compound, symmetry, case, functional, remark, estimated Ce³⁺ Stokes shift [eV], estimated FWHM of each of the two Ce³⁺ emission bands at 300 K [meV]
Cs2CaH2Cl2, I4/mmm, -, an estimate of Ce³⁺'s light (PBEsol ΔSCF and a learned potential's force constants), -, 0.38, 316
Ca5Si2N6, No. 12, -, an estimate of Ce³⁺'s light (r2SCAN+U ΔSCF and a learned potential's force constants), in a strongly distorted host, 0.26, 215
La3Al5O12 garnet, -, -, an estimate of Ce³⁺'s light (r2SCAN+U ΔSCF and a learned potential's force constants), -, 0.35, 263
Rb2GdLuO4, No. 10, -, an estimate of Ce³⁺'s light (PBEsol ΔSCF and a learned potential's force constants), -, 0.24, 212
Ba2LuHfHO5, No. 28, -, an estimate of Ce³⁺'s light (r2SCAN+U ΔSCF and a learned potential's force constants), in a strongly distorted host, 0.77, 396
Na2LiY2B3N6, No. 224, -, an estimate of Ce³⁺'s light (PBEsol ΔSCF and a learned potential's force constants), -, 0.26, 227
Gd10Lu3Sc3O24, R-3, site: Gd1, an estimate of Ce³⁺'s light (PBEsol ΔSCF and a learned potential's force constants), -, 0.43, 282
CaGdLuO4, No. 62, -, an estimate of Ce³⁺'s light (PBEsol ΔSCF and a learned potential's force constants), -, 0.32, 240
Lu3YO6, No. 148, -, an estimate of Ce³⁺'s light (r2SCAN+U ΔSCF and a learned potential's force constants), -, 0.26, 215
SrLa2Y2Al2SiO12, I41/acd, -, an estimate of Ce³⁺'s light (r2SCAN+U ΔSCF and a learned potential's force constants), -, 0.37, 262
Li5Y5Al4Si2P4N20, No. 82, -, an estimate of Ce³⁺'s light (PBEsol ΔSCF and a learned potential's force constants), -, 0.18, 179
YOF, P21/c, -, an estimate of Ce³⁺'s light (r2SCAN+U ΔSCF and a learned potential's force constants), -, 0.23, 199